DFT results

Q: What does rev-vdW-DF2 give for Hf3TiCN3 (Amm2, #38) (remark: doubtful: it includes the strain energy of another functional's geometry)?
A: The formation energy is -1.8 eV/atom.

Task: estimate the DD-r2SCANH result for orthorhombic CsPbBr3 (+0.8% uniaxial strain along [010]).
Answer: theoretical band gap 4.7 eV

Task: estimate the r2SCAN+rVV10 result for MnPd2Cu (Fm-3m).
Answer: net magnetic moment 1.2 μB/atom

Task: estimate the WC result for MoP2 (C2/m, #12) (+1.5% biaxial strain in the (001) plane).
Answer: volume 15 Å³/atom

Q: What does HSE06 hybrid DFT give for HfSn2GeO8 (Immm, #71)?
A: The theoretical band gap is 3.3 eV.

In the lab, In2Si2O7 (C2/m) shows a highest zone-centre phonon of 1175 cm⁻¹ (infrared spectroscopy).
Task: estimate the HSE06 hybrid DFT result for In2Si2O7 (Fd-3m, #227) (remark: without LO-TO splitting).
Answer: highest zone-center phonon frequency 854 cm-1

Task: estimate the PET-OMAD-S (machine-learned potential) result for Mg3HgS4 (P-43m, #215) (-1.5% uniaxial strain along [001]).
Answer: volume 23 Å³/atom

Q: What does r2SCAN meta-GGA give for Be2SnGeP4 (I-4) (-0.5% biaxial strain in the (001) plane)?
A: The energy relative to the unstrained cell is 0.472 meV/atom and the mean in-plane stress, positive in tension is -0.818 GPa.